DFT results

crystal & symmetry & system & theory & remark & result & expt. \\
\hline
In6N5P & P3m1 & - & PBEsol & - & atomic volume 17 Å3/atom & - \\
orthorhombic ordered Hf₀.₂₅Zr₀.₇₅O₂ & Pmm2, no. 25 & +2% (001) biaxial strain & PBE & - & lattice parameter a 3.689 Å; unit-cell parameter b 7.375 Å; c-axis lattice parameter 5.228 Å; mass density 6.773 g/cm³; average nearest-neighbor distance 2.094 Å; minimum first-shell distance around Zr 2.093 Å & - \\
trigonal WSSe & P3m1, no. 156 & - & HSE06@PBE & - & calculated smallest direct gap 1.412 eV & WSSe (alloy, P63/mmc): optical gap 1.77 eV (1 layer, micro-photoluminescence peak) \\
Sr2HfZrO6 & P4/mmm & on the lattice of Sr2HfTiO6 & AM05 & - & calculated smallest direct gap 3.659 eV & - \\
cubic ordered Sn₀.₂₅Si₀.₇₅C & P4̄3m, no. 215 & +1% strain along [111], no Poisson relaxation & PBE0@PBE & doubtful: the k-points may have missed a band edge, or a crossing of bands & calculated E_gap 3.1 eV & - \\
monoclinic ZrGeSiO₆ & P2, no. 3 & - & PBE & - & atomic volume 19 Å3/atom & - \\
WSeTe & - & 2D sheet & PET-OMat-S (machine-learned potential) & - & lowest q = 0 optical phonon frequency ν_opt (minus sign if imaginary) 136.1 1/cm & - \\
ScGa2AlO6 & P4/mmm & - & PBEsol & - & atomic volume 11 Å3/atom & - \\